Simulation summary

niobium arsenide Nb3As [Pm-3n, no. 223] by PET-OMAD-S (machine-learned potential) → volume 16.5 Å³/atom; vs experiment: Nb3As (P42/n): volume = 17.22 Å³/atom (diffraction)
Bi2Te3-type In2Te3 [R-3m, no. 166] by DFT (PBEsol) → volume 30.3 Å³/atom; vs experiment: In2Te3 (F-43m): volume = 35.18 Å³/atom (diffraction)
SrGe2 [P-3m1] by r2SCAN meta-GGA → volume 25.4 Å³/atom; vs experiment: volume = 25.11 Å³/atom (diffraction)
Ag2BiNbO6 [R3] by MACE-MPA-0 (machine-learned potential) → volume 14.4 Å³/atom
scandium indium aluminum oxide ScInAl2O6 [Cm, no. 8] by MACE-MPA-0 (machine-learned potential) → volume 11.8 Å³/atom
GaAlSc2InYN6 [C2, no. 5] by MACE-MPA-0 (machine-learned potential) → volume 11.5 Å³/atom
barium iridium oxide Ba2IrO4 [I4/mmm, no. 139] by r2SCAN meta-GGA → volume 15.3 Å³/atom
epsilon-Cu3Sb by MACE-MPA-0 (machine-learned potential) → volume 15.0 Å³/atom
Sc3InN4 [R-3m] by DFT (PBEsol) → volume 11.5 Å³/atom
Ag by revPBE → volume 18.4 Å³/atom; vs experiment: volume = 17.06 Å³/atom (diffraction)
Au2PTe3I2 [Pm, no. 6] by optB88-vdW → volume 29.7 Å³/atom
SrSnO3 [Imma] by rigid-ion Morse (force field) → volume 13.4 Å³/atom; vs experiment: SrSnO3 (Pnma): volume = 13.13 Å³/atom (diffraction)
cadmium copper aluminum oxide CdCuAl4O8 [F-43m, no. 216] by DFT (PBE) → volume 10.3 Å³/atom
AuAl [P21/m] by PET-OMat-S (machine-learned potential) → volume 17.5 Å³/atom
HfSiTe [P4/nmm, no. 129] by MACE-MPA-0 (machine-learned potential) → volume 21.9 Å³/atom; vs experiment: volume = 21.84 Å³/atom (diffraction)
Ga3In3Se5Te [Cm, no. 8] by r2SCAN+D3(BJ) → volume 28.0 Å³/atom
α-TiBr3 by DFT-LDA → volume 24.9 Å³/atom; vs experiment: volume = 28.21 Å³/atom (diffraction)
Y3InN4 [Pmmm] by DFT (PBEsol) → volume 13.9 Å³/atom
sodium bismuth chloride NaBiCl4 [C2/m, no. 12] by PET-OMAD-S+D3(BJ) (machine-learned potential) → volume 26.2 Å³/atom
L1₂-ordered Pt3Ag by DFT (PBE) → volume 15.9 Å³/atom; vs experiment: volume = 14.83 Å³/atom (diffraction)
tetragonal PbTiO3 [P4mm] by DFT (PBE) → volume 14.1 Å³/atom; vs experiment: volume = 12.67 Å³/atom (158 K, diffraction)
strontium palladium arsenide SrPd2As2 [P4/nmm, no. 129] by PET-OMAD-S (machine-learned potential) → volume 19.6 Å³/atom
iridium platinum cobalt silicide Ir2PtCoSi4 [Pm, no. 6] by SevenNet-l3i5 (machine-learned potential) → volume 14.1 Å³/atom
HfMoCN [P3m1] by DFT (PBE) → volume 11.3 Å³/atom